First-principles data

| formula | space group | case | expt. | method | remark | result |
|---|---|---|---|---|---|---|
| PdAu | R-3m, rhombohedral | +1.2% [1-100] uniaxial strain | - | GGA-PBE | doubtful: the average over energy may be far from the value at the Fermi level itself, and can even change the other way | density of states within about 0.2 eV of the Fermi level 0.664 states/eV per atom |
| Co3Pt3Al2 | Fmmm, orthorhombic | - | - | EAM (force field) | doubtful: it relaxed to a cell whose proportions differ from the given one's by over 8% | bulk modulus 197 GPa |
| ordered SrHf0.5Ti0.5O3 | P4/mmm, tetragonal | under 12 GPa | - | GGA-PBEsol | - | electron effective mass 0.56 m_e |
| ordered PbZr0.5Ti0.5O3 | Imm2, orthorhombic | [001]–[010] shear strain: +2.25% | - | GGA-PBEsol | - | hole mass (harmonic mean over directions) 0.551 m_e; energy relative to the unstrained cell 0.330 meV/atom; shear stress 0.909 GPa |
| Hg2AsI | P3m1, trigonal | - | - | PET-OMat-S (machine-learned potential) | - | elastic constant C11 21.65 GPa; elastic constant C12 45.56 GPa; elastic constant C13 24.36 GPa; elastic constant C33 70.08 GPa; elastic constant C44 -11.30 GPa |
| Fe2Co3Ni3 | P-4m2, tetragonal | - | - | GGA-PBE | - | volume 11.1 Å³/atom |
| MgSn2O3 | P3m1, trigonal | - | - | GGA-PBEsol | - | volume 15.6 Å³/atom |
| RhCo2 | P-3m1 | - | - | GGA-PBE | - | density of states within about 0.2 eV of the Fermi level 1.198 states/eV per atom; mean Fermi velocity 3.232 10⁵ m/s; spin polarisation near the Fermi level -52.40 %; largest spin moment on one atom 1.891 μB |
| alpha-CsCl | - | - | CsCl (Pm-3m): highest zone-centre phonon = 101 cm⁻¹ (film, far-infrared transmission) | PET-OMat-S (machine-learned potential) | without LO-TO splitting | highest zone-center phonon 74 cm-1 |
| Lu2CoIn3 | P63/mmc, hexagonal | AFM stacking of FM (0001) layers | - | GGA-PBE | - | magnetic moment 0.00 μB/atom |
| CoNi4Si10 | I4/mmm, tetragonal | - | - | GFN1-xTB (tight binding) | - | volume 14.7 Å³/atom |
| MgV2O6 | C2/m, monoclinic | under 10 GPa | - | WC | - | hole mass (harmonic mean over directions) 2.257 m_e |
| ordered HgS0.5Se0.25Te0.25 | P3m1, trigonal | - | - | GGA-PBEsol | - | formation energy -0.18 eV/atom |
| LaAgO2 | R-3m, rhombohedral | - | - | GGA-PBEsol | without LO-TO splitting | highest zone-center phonon 580 cm-1 |
| MgGeO2 | C2/m, monoclinic | under 10 GPa | - | rev-vdW-DF2 | - | longest distance from Mg to its first shell of neighbours 2.123 Å; change in volume -10.69 % |
| MoSSe | - | nanosheet, in-plane strain: +2%, biaxial | - | optB86b-vdW | - | electron affinity 4.44 eV |